formula & space group & system & functional & remark & net magnetic moment μ [Bohr magnetons per atom] & experiment \\
\hline
CrMn2Ni & Fm-3m, cubic & - & DFT (r2SCAN) & - & 3.00 & - \\
FePd & I41/amd & +1% biaxial strain in the (001) plane & hybrid DFT (HSE06) & - & 1.84 & unstrained Fe0.5Pd0.5 (alloy, Fm-3m): saturation moment per atom = 1.604 μB \\
Mn2Fe4Al3Sn3 & Imm2 & - & AM05 & - & 0.98 & - \\
Co4Ti3Fe & Im-3m, cubic & in the Co4Mn3Fe lattice & DFT (r2SCAN) & - & 0.91 & - \\
NiWO4 (nickel tungsten oxide) & P2/c, monoclinic & (010)-plane biaxial strain: -0.75% & B1WC & not the ground state & 0.33 & - \\
L12 trinickel aluminide & - & under uniaxial strain of +2% in the [001] direction, other dimensions fixed & hybrid DFT (HSE06) & - & 0.31 & unstrained Ni3Al (Pm-3m): saturation moment per atom = 0.0563 μB (magnetization measurement) \\
Sr2MnPbTe4 & P2/m, monoclinic & in the Sr2CaPbTe4 lattice & hybrid DFT (HSE06) & - & 0.62 & - \\
Sr4CoAu & P4/mmm, tetragonal & - & hybrid DFT (HSE06) & - & 0.29 & - \\